Computed values

We ran DFT (r2SCAN) on tetragonal In3 Ni12 Zr1 (P4/mmm) and found that its theoretical E_gap is 0.00 eV.
When monoclinic Ba6 N1 Pt1 Sb2 (P21/c) is calculated with r2SCAN+rVV10, the theoretical E_gap is 0.00 eV.
We ran r2SCAN+U on LiCr(PO4)F (P-1) and found that its theoretical E_gap is 2.63 eV.
We ran r2SCAN+rVV10 on rhombohedral Nd1 Rb1 S1 Se1 (R3m) (remark: 4f levels left out) and found that its theoretical E_gap is 2.28 eV.
When RbCuFe2Cl8 (C2/m) is calculated with r2SCAN+U+rVV10, the theoretical E_gap is 0.85 eV.
We ran hybrid DFT (HSE06) on rhombohedral Sc1 Se2 Tl1 (R-3m) and found that its theoretical E_gap is 1.02 eV.
When orthorhombic B5 F3 O7 Sn1 (Cmc21) is calculated with hybrid DFT (HSE06), the theoretical E_gap is 6.27 eV.
When Gd4FeO4Se4 (C2/m) is calculated with hybrid DFT (HSE06), the theoretical E_gap is 0.18 eV.
We ran DFT (r2SCAN) on monoclinic Cu1 Hg1 O8 Pu2 (Pm) and found that its theoretical E_gap is 0.71 eV.
When orthorhombic Cu1 O4 Pd1 Zn1 (Imma) is calculated with hybrid DFT (HSE06), the theoretical E_gap is 1.95 eV.
We ran DFT (r2SCAN) on Ni12CuGa3 (P4/mmm) and found that its theoretical E_gap is 0.00 eV.
We ran hybrid DFT (HSE06) on trigonal B2 Mn4 O25 S6 (P-3) and found that its theoretical E_gap is 6.60 eV.
When SmBi3S6 (P21/m) is calculated with hybrid DFT (HSE06) (remark: 4f levels left out), the theoretical E_gap is 1.87 eV.
We ran GW (G0W0@r2SCAN) on orthorhombic Ga2 Ge1 O5 (Cmcm) and found that its theoretical E_gap is 5.24 eV.
When Sc2Mn2Ge2C (C2/m) is calculated with DFT (r2SCAN), the theoretical E_gap is 0.00 eV.
We ran hybrid DFT (HSE06) on trigonal Co2 Ga2 Ge1 (P-3m1) and found that its theoretical E_gap is 0.00 eV.
When K2PuBr6 (C2/m) is calculated with hybrid DFT (HSE06), the theoretical E_gap is 2.20 eV.
We ran hybrid DFT (HSE06) on hexagonal F14 Mg3 Sr4 (P-62m) and found that its theoretical E_gap is 9.26 eV.
When tetragonal Ge2 O8 Ta1 Y1 (I-4m2) is calculated with hybrid DFT (HSE06), the theoretical E_gap is 5.36 eV.
When tetragonal H5 Mg2 Rh1 (P4/nmm) is calculated with hybrid DFT (HSE06), the theoretical E_gap is 1.29 eV.
When tetragonal Cs2 H4 Mg1 (I4/mmm) is calculated with hybrid DFT (HSE06), the theoretical E_gap is 3.99 eV.
We ran hybrid DFT (HSE06) on rhombohedral O6 Pb2 Pu1 Rb1 (R3) and found that its theoretical E_gap is 2.31 eV.
When monoclinic Fe2 O16 P5 (P2/c) is calculated with hybrid DFT (HSE06), the theoretical E_gap is 0.27 eV.
When monoclinic Np1 Rb2 Sc2 Se6 (C2/m) is calculated with hybrid DFT (HSE06), the theoretical E_gap is 2.29 eV.
When hexagonal B1 Ga2 Zr6 (P-62m) is calculated with DFT (r2SCAN), the theoretical E_gap is 0.00 eV.
When rhombohedral La2 O13 Th5 (R3m) is calculated with hybrid DFT (HSE06), the theoretical E_gap is 3.65 eV.
We ran r2SCAN+rVV10 on K2Sc2NpS6 (C2/m) and found that its theoretical E_gap is 1.43 eV.
When hexagonal S2 W1 (P-6m2) is calculated with hybrid DFT (HSE06), the theoretical E_gap is 1.95 eV. In the lab, S2 W1 (P-6m2) shows an optical gap of 2.0 eV (film, 1 layer, photoluminescence).
When monoclinic Ba1 Cl3 Cu1 (P21/c) is calculated with hybrid DFT (HSE06), the theoretical E_gap is 4.48 eV.
When monoclinic Mg1 O4 Pu1 (P21/c) is calculated with DFT (r2SCAN), the theoretical E_gap is 0.65 eV.
We ran hybrid DFT (HSE06) on vaterite CaCO3 (C2/c) and found that its theoretical E_gap is 7.07 eV.
When orthorhombic Co1 Cu1 Pt14 (Amm2) is calculated with hybrid DFT (HSE06), the theoretical E_gap is 0.00 eV.